Simulation summary

Fe3O4 (space group Fd-3m) (at 5 GPa) was studied in r2SCAN meta-GGA (remark: doubtful; without LO-TO splitting), where its highest-frequency Γ mode without LO–TO splitting equals 646 cm-1. When Fe3O4 (cubic spinel (above Verwey transition), Fd-3m) at ambient pressure is measured, the highest zone-centre phonon is 670 cm⁻¹ (single crystal, 150 K, polarized Raman scattering).

Zr2TiVN4 (space group I4/mmm) was studied in SevenNet-0 (machine-learned potential) (remark: not the ground state; without LO-TO splitting), where its highest-frequency Γ mode without LO–TO splitting equals 531 cm-1.

YSc2InN (space group P4/mmm) (uniaxial [110] strain of +0.75%) was studied in DFT (PBEsol) (remark: without LO-TO splitting), where its highest-frequency Γ mode without LO–TO splitting equals 484 cm-1.

Within rVV10, Sn2WS5Se (space group P3m1) (remark: without LO-TO splitting) is found to have a highest-frequency Γ mode without LO–TO splitting of 345 cm-1.